Compound	Symmetry	Case	expt.	Theory	Remark	Result
ordered Ge0.375Si0.625	#35	at 4 GPa	-	GFN1-xTB (tight binding)	-	frequency of the lowest Γ-point optical mode (negative values denote imaginary frequencies) 58.56 cm-1
ordered Al0.2Ga0.8As	#82	-	-	PET-OMat-S+D3(BJ) (machine-learned potential)	-	frequency of the lowest Γ-point optical mode (negative values denote imaginary frequencies) 84.04 cm-1
ordered Ga2S1.5Te1.5	#71	-	-	MACE-MPA-0 (machine-learned potential)	doubtful: it relaxed to a cell whose proportions differ from the given one's by over 8%	frequency of the lowest Γ-point optical mode (negative values denote imaginary frequencies) -101.9 cm-1
Ba2SrTi3O9	Pm	-	-	rigid-ion Morse (force field)	doubtful	frequency of the lowest Γ-point optical mode (negative values denote imaginary frequencies) 101.7 cm-1
Sc2InN3	I4/mmm	-1.5% biaxial strain in the (001) plane, other dimensions held	-	GGA-PBE	-	frequency of the lowest Γ-point optical mode (negative values denote imaginary frequencies) 135.3 cm-1
rock-salt lithium chloride	-	(111)-plane biaxial strain: +3%, cell clamped out of plane	unstrained LiCl (Fm-3m): electronic permittivity 2.7 (table mostly at 300 K), refractive index 1.662 (at 589.3 nm, immersion method)	GGA-PBEsol	-	frequency of the lowest Γ-point optical mode (negative values denote imaginary frequencies) 168.9 cm-1; relative permittivity εr (electronic contribution, averaged over directions) 3.002; long-wavelength refractive index n∞ averaged over polarisation directions 1.733; optical birefringence (extraordinary minus ordinary) 0.000
Ta2VN3	#174	-	-	MACE-MPA-0 (machine-learned potential)	-	frequency of the lowest Γ-point optical mode (negative values denote imaginary frequencies) 67.66 cm-1
TlAlSSe	R3m	+2.25% biaxial strain in the (0001) plane, other dimensions held	-	optB88-vdW	-	frequency of the lowest Γ-point optical mode (negative values denote imaginary frequencies) 43.37 cm-1